Calculated properties

beta-AlGaO3 (space group C2/m) by DFT-LDA -> theoretical minimum direct energy gap 2.915 eV; vs experimental value: AlGaO3 (alloy, R-3c): band gap = 6.45 eV (film, XPS energy-loss onset)
rutile titanium dioxide (space group P42/mnm) by r2SCAN meta-GGA -> theoretical minimum direct energy gap 2.182 eV; vs experimental value: smallest direct gap = 3.2 eV (rutile)
silicon disulfide (space group P42/nmc) by HSE06@PBE -> theoretical minimum direct energy gap 3.005 eV
SnSiGe2 (space group P3m1), (11-20) surface, 6.2 Å film, hydrogen-capped by DFT-LDA -> theoretical minimum direct energy gap 2.277 eV
ScSbSe2Te (space group R3m) by HSE06 hybrid DFT -> theoretical minimum direct energy gap 1.049 eV
barium hafnium sulfide (space group P3m1), (11-20) facet, 8.9 Å film by PBE0@PBE -> theoretical minimum direct energy gap 3.568 eV
Sn3GeSe8 (space group P-3m1), sheet, 1 layer by DFT-LDA -> theoretical minimum direct energy gap 0.480 eV
β-ZnP2 (space group P21/c), (001) surface, 11.2 Å film by HSE06@PBE -> theoretical minimum direct energy gap 0.858 eV; vs experimental value: bulk ZnP2 (beta, monoclinic, P21/c): band gap = 1.6 eV (exciton optical spectroscopy)
CuAgCl2 (space group P3m1), (11-20) facet, 7.9 Å film by GGA-PBE -> theoretical minimum direct energy gap 1.364 eV
AlGaInP3 (space group Cm), (010) facet, 7.9 Å film by DFT-LDA -> theoretical minimum direct energy gap 1.512 eV
BaClBr (space group P4/nmm) by SCAN -> theoretical minimum direct energy gap 4.869 eV
germanium telluride, slab cut parallel to the (11-20) plane, about 13 Å thick, with Pb for the outermost Ge by GGA-PBE -> theoretical minimum direct energy gap 0.540 eV
Pb2SSe (space group P2/m), (110) surface, 3.7 Å film by GGA-PBEsol -> theoretical minimum direct energy gap 0.441 eV; vs experimental value: bulk PbS0.5Se0.5 (alloy, Fm-3m): band gap = 0.33 eV (300 K)
hafnium oxide, slab cut parallel to the (001) plane, about 8 Å thick, with S for the outermost O by GGA-PBEsol -> theoretical minimum direct energy gap 2.084 eV
tetragonal strontium magnesium tungstate by HSE06@PBE -> theoretical minimum direct energy gap 4.836 eV; vs experimental value: optical gap = 3.6 eV (onset of absorption, approximate)
4H-SnS2 (space group P63mc), sheet, 2 layers by TPSS -> theoretical minimum direct energy gap 1.776 eV; vs experimental value: bulk SnS2 (P-3m1): smallest direct gap = 2.88 eV (optical measurement)